Calculated properties

orthorhombic IrEuGe in Pnma; GGA-PBE; magnetization M: 0.0 μ_B/atom
Na4FeBi4As in I4/mmm; r²SCAN; magnetization M: 0.0 μ_B/atom
orthorhombic barium difluoride in Pnma; PBE0; magnetization M: 0.0 μ_B/atom
monoclinic Au$_4$Tl$_3$Te$_3$ in P2$_1$/m; GGA-PBEsol; magnetization M: 0.0 μ_B/atom
orthorhombic GeSi$_2$Se$_4$S$_2$ in Fdd2; GGA-PBE; magnetization M: 0.0 μ_B/atom
Ra5Te4Se in I4/m; r2SCAN+rVV10; magnetization M: 0.0 μ_B/atom
TlAuThTe3 in Cmcm; r2SCAN+rVV10; magnetization M: 0.0 μ_B/atom
orthorhombic BiCo$_5$Y$_8$Ca$_4$ in Immm; r²SCAN; magnetization M: 0.0 μ_B/atom
MnAs in Pnma; GGA-PBE; magnetization M: 0.9 μ_B/atom [measured: MnAs (hexagonal NiAs-type, P63/mmc): saturation moment per atom 1.725 μB (4.2 K)]
monoclinic AlSbOF$_4$ in Cc; r²SCAN; magnetization M: 0.0 μ_B/atom
Y2MgS2F4 in I4mm; r²SCAN; magnetization M: 0.0 μ_B/atom
LuYB4 in P6/mmm; r²SCAN; magnetization M: 0.0 μ_B/atom
cubic RhLi$_4$F$_7$ in F$\bar{4}$3m; r²SCAN; magnetization M: 0.0 μ_B/atom
tetragonal Na$_4$OI$_2$ in I4/mmm; r2SCAN+rVV10; magnetization M: 0.0 μ_B/atom
monoclinic CoAgCs$_3$O$_4$ in C2/m; r²SCAN; magnetization M: 0.0 μ_B/atom
orthorhombic Al$_3$Li$_3$Se$_4$S$_2$ in Pna2$_1$; r2SCANh; magnetization M: 0.0 μ_B/atom